compound & symmetry & system & method & cell volume per atom [Å3/atom] & measured \\
\hline
TaNbO4 & P21/c & -3% uniaxial strain along [100] & r²SCAN & 11.7 & - \\
α-MgSO4 & - & uniaxially strained by -0.75% along [010] & r²SCAN & 10.9 & unstrained MgSO4 (Cmcm): volume 11.03 Å³/atom (300 K, diffraction) \\
TiW & Pm-3m & - & RPBE & 16.4 & - \\
Cu2GaAlO4 & P-3m1 & +1% biaxial strain in the (0001) plane & SevenNet-l3i5 (machine-learned potential) & 10.9 & - \\
α-GaF3 & - & - & LDA & 10.6 & volume 11.77 Å³/atom (293 K, diffraction) \\
orthorhombic ZnGaAlO4 & Imma, #74 & +4.5% (100) biaxial strain & r²SCAN & 10.5 & - \\
cubic Fe & Fm-3m, #225 & - & MACE-MPA-0 (machine-learned potential) & 10.3 & volume 11.58 Å³/atom (diffraction) \\
orthorhombic FeCoF4 & Cmmm, #65 & - & SevenNet-0 (machine-learned potential) & 12.5 & - \\
tetragonal HfZrNbN3 & I4mm, #107 & - & PET-MAD-S 1.6 (machine-learned potential) & 11.6 & - \\
orthorhombic Eu2MgO3 & Immm, #71 & -0.8% (010) biaxial strain & GGA-PBEsol & 13.4 & - \\
trigonal Ba2SrTi3O9 & P3m1, #156 & uniaxially strained by -1% along [1-100] & GGA-PBE & 13.1 & - \\
ZrPt & Cmcm & - & GGA-PBE & 19.4 & ZrPt (Pm-3m): volume 18.13 Å³/atom (diffraction) \\
tetragonal SrRu2As2 & I4/mmm, #139 & - & GGA-PBEsol & 19.3 & - \\
orthorhombic ordered W0.5Mo0.5N & Pmm2, #25 & -1% (100) biaxial strain & optB86b-vdW & 10.0 & - \\
orthorhombic FeSe & Pnma, #62 & - & LDA & 13.2 & FeSe (P4/nmm): volume 19.66 Å³/atom (295 K, diffraction) \\
monoclinic Ru2Co & C2/c, #15 & - & PET-OMat-S (machine-learned potential) & 12.7 & - \\
trigonal Te & P3121, #152 & - & LDA & 32.1 & volume 33.99 Å³/atom (diffraction) \\
tetragonal Th3Si2 & P4/mbm, #127 & - & r2SCAN+SOC & 25.7 & volume 25.50 Å³/atom (diffraction) \\
tetragonal ordered Zn0.5Cd0.5O & P4/mmm, #123 & P = 6 GPa & PET-OMat-S (machine-learned potential) & 11.7 & - \\
CsCl-type CuPd & - & +1% (001) biaxial strain & GGA-PBEsol & 13.1 & unstrained CuPd (Pm-3m): volume 13.34 Å³/atom (diffraction) \\
tetragonal Ba3HfPb2O9 & P4/mmm, #123 & P = 3 GPa & GGA-PBEsol & 14.9 & - \\
orthorhombic ordered In0.875Ga0.125 & Cmmm, #65 & uniaxially strained by -0.75% along [100] & PET-OMat-S (machine-learned potential) & 26.3 & - \\
hexagonal Tm3YCo2Ga6 & P63/mmc, #194 & - & GGA-PBE & 19.0 & - \\
cubic Cu3Sb2P4 & P-43m, #215 & - & GGA-PBEsol & 20.8 & - \\
orthorhombic Mo2C & - & - & GGA-PBE & 12.5 & - \\
rhombohedral Ba2BiTaO6 & - & - & GGA-PBEsol & 15.7 & - \\
orthorhombic W3Ag & Cmmm, #65 & P = 1.5 GPa & CHGNet 0.3.0 (machine-learned potential) & 16.4 & - \\
Ba2NbTiO6 & P4/mmm & +1% biaxial strain in the (110) plane & PET-OMAD-S (machine-learned potential) & 13.3 & - \\
cubic AgOsCa2O6 & Fm-3m, #225 & - & GGA-PBE & 13.9 & - \\
orthorhombic Ga2B2N3As & Pmm2, #25 & - & PBE+D3(BJ) & 11.5 & - \\
monoclinic Sr2Pd2In & C2/c, #15 & +4.5% (100) biaxial strain & r²SCAN & 27.0 & unstrained Sr2Pd2In (C2/c): volume 25.54 Å³/atom (diffraction) \\
rhombohedral W6Mo & R-3, #148 & +4.5% (0001) biaxial strain & GGA-PBE & 17.1 & - \\